Crystal, Symmetry, Case, lab value, Method, Remark, Result
TiAs, P213, "(001) surface, d_slab = 10.0 Å", "bulk TiAs (P63/mmc): band gap = 0 eV (metallic, no gap)", DFT-HSE06, -, calculated energy gap 0.00 eV
ordered PbS0.25Se0.75, P21/m, "(100) surface, d_slab = 8.6 Å", -, DFT-r2SCAN, -, surface energy per unit area 0.28 J/m^2
Ti2NAs, P63/mmc, -, -, DFT (LDA), -, N(E) within ~0.4 eV of EF 0.392 states/eV per atom
Pd7Au3Zn2, Fmmm, "aluminum at the zinc position (AlZn), 1/6 substitution", -, DFT (LDA), -, N(E) within ~0.4 eV of EF 0.695 states/eV per atom
In5P4As, C2/m, -, -, DFT-HSE06, -, N(E) within ~0.4 eV of EF 0.409 states/eV per atom
CaLa2Ag2Al7, R3m, -, -, DFT-HSE06, -, N(E) within ~0.4 eV of EF 0.338 states/eV per atom
D019 WIr3, P63/mmc, "Sb substituting for W, 25% Sb", -, DFT (LDA), -, N(E) within ~0.4 eV of EF 0.558 states/eV per atom
MoPt2Si2Ge, Pmc21, "(010) surface, d_slab = 9.3 Å", -, DFT-HSE06, -, N(E) within ~0.2 eV of EF 0.363 states/eV per atom
Sr2SnO4, P42/ncm, "molybdenum at the tin position (MoSn), 1/4 substitution", -, DFT-r2SCAN, -, "a 5.758 Å; unit-cell parameter c 12.48 Å; doped-site bond distance d_avg, averaged over the 6 nearest neighbours 2.033 Å; relative variation of the volume per atom -0.649 %"
FeIr2Pt, I-4m2, "(100) surface, d_slab = 3.8 Å", -, HISS, -, N(E) within ~0.2 eV of EF 0.358 states/eV per atom; spin polarisation of the electronic states near the Fermi level 12.09 %; maximum atom-resolved spin moment 3.624 μ_B
NiRe2O8, P-3m1, "ultrathin sheet, 2-layer", -, rVV10, -, electron affinity 6.13 eV
ordered GaP0.5As0.5, -, "slab model of the (010) surface, t_film ≈ 14 Å, surface ∥ parent {11-20}_hex, Sb replacing the outermost As", -, OFR2, -, IP 4.78 eV
Ti6InBi, Amm2, "neutral antisite titanium on the indium sublattice (TiIn), simulation box of 32 atoms", -, DFT-r2SCAN, -, N(E) within ~0.4 eV of EF 1.168 states/eV per atom
Mn2Fe2NiPd2, I4mm, -, -, MACE-MPA-0 (machine-learned potential), -, K0 121 GPa
Cr5Al8, R3m, "Ge substituting for Al (next to 9 Al and 3 Cr), 1 in 16", -, v2-sregTM, doubtful, N(E) within ~0.4 eV of EF 0.663 states/eV per atom; spin polarisation of the electronic states near the Fermi level -16.97 %; cell spin magnetic moment 7.476 μ_B; maximum atom-resolved spin moment 2.336 μ_B
CsKSiH6, F-43m, "(110) surface, d_slab = 5.7 Å", -, DFT-HSE06, -, calculated energy gap 3.20 eV
SrAgBi, F-43m, "(110) surface, 7.5 Å film", -, r2SCAN+D3(BJ), -, electron affinity 3.28 eV
Cu2Cr3TaS8, R-3m, "Cd substituting for Cr, 1 in 6", -, HISS, not the ground state, cell spin magnetic moment 14.11 μ_B; maximum atom-resolved spin moment 3.025 μ_B
Mg2Pd2Pt4B, I4/mmm, -, -, DFT-r2SCAN, -, N(E) within ~0.4 eV of EF 0.497 states/eV per atom; mixing enthalpy with respect to Fm-3m Mg2Pt6B and Fm-3m Mg2Pd6B -21.10 meV per atom
CoSb2-type RhP2, -, -, -, rSCAN, doubtful: it includes the strain energy of another functional's geometry, enthalpy of formation -0.72 eV atom⁻¹
La3Al2, P4/mbm, "zirconium at the lanthanum position (ZrLa) (6-fold site), 1/18 substitution", -, rev-vdW-DF2, doubtful: it includes the strain energy of another functional's geometry, substitution energy 0.53 eV
NiAg2Cu2Al5, Cm, -, -, DFT-HSE06, -, N(E) within ~0.4 eV of EF 0.202 states/eV per atom
Ba2MgAg7, P-4m2, "calcium at the magnesium position (CaMg), 1/4 substitution", -, r2SCAN+SOC, -, N(E) within ~0.4 eV of EF 0.386 states/eV per atom
ordered CdSe0.4Te0.6, Imm2, "(100) surface, d_slab = 9.0 Å", -, DFT-PBEsol, -, IP 5.44 eV